In experiments on NaScO2 (R-3m), the volume is 11.77 Å³/atom (diffraction). Calculations on NaScO$_2$ [C2/c] with r2SCAN+rVV10 yield a volume of 11.2 Å³ per atom.
Calculations on ZrRhSb [F-43m] with r2SCAN yield a density of 8.41 g/cm³ and a cohesive energy of 5.70 eV/atom.
Calculations on cubic perovskite TlCdF$_3$ with DD-r2SCANH with spin-orbit coupling yield an excess of the least direct gap over the band gap by DD-r2SCANH of 0.05 eV.
Calculations on CsHBr$_2$ [Cmce] with r2SCAN+rVV10 yield a magnetic moment of 0.00 μB per atom.
Calculations on MgPt$_4$In$_4$ [R$\bar{3}$m] with r2SCAN yield a computed band gap of 0.00 eV.
Calculations on Ca$_3$RhN$_3$ [P6$_3$/m] with r2SCAN yield a volume of 16.2 Å³ per atom.
With HSE06, we obtain for CaWO$_4$ [I4$_1$/a] a computed band gap of 5.69 eV.
Calculations on Sc$_2$AlB$_6$ [P6/mmm] with r2SCAN yield a magnetic moment of 0.00 μB per atom.
Calculations on SrSnS$_2$ [Pm] with vdW-DF-cx yield a volume of 25.8 Å³ per atom.
With r2SCAN, we obtain for CaB2O3F2 [C2] a formation energy of -3.10 eV per atom.
Calculations on K3NaNi2Se4 [Pmm2] with r2SCAN, of the electrons alone, at long wavelengths yield a birefringence of 1.006 and a refractive index of 2.455.
Calculations on NaTbSi$_2$O$_6$ [P$\bar{1}$] with r2SCAN (remark: 4f levels left out) yield a computed band gap of 4.92 eV.
Calculations on Li2Ni3Si [P-3m1] with PBE yield a magnetic moment of 0.00 μB per atom.
Calculations on NbReO$_6$ [R3] with r2SCAN yield a volume of 13.7 Å³ per atom.
Calculations on Sr$_2$Bi$_2$IBr [P4/nmm] with r2SCAN, from the optical spectrum yield a plasma energy of the free electrons of 4.27 eV.
With HSE06, we obtain for Na$_2$TiTeO$_6$ [R3] a static dielectric constant of 10.3.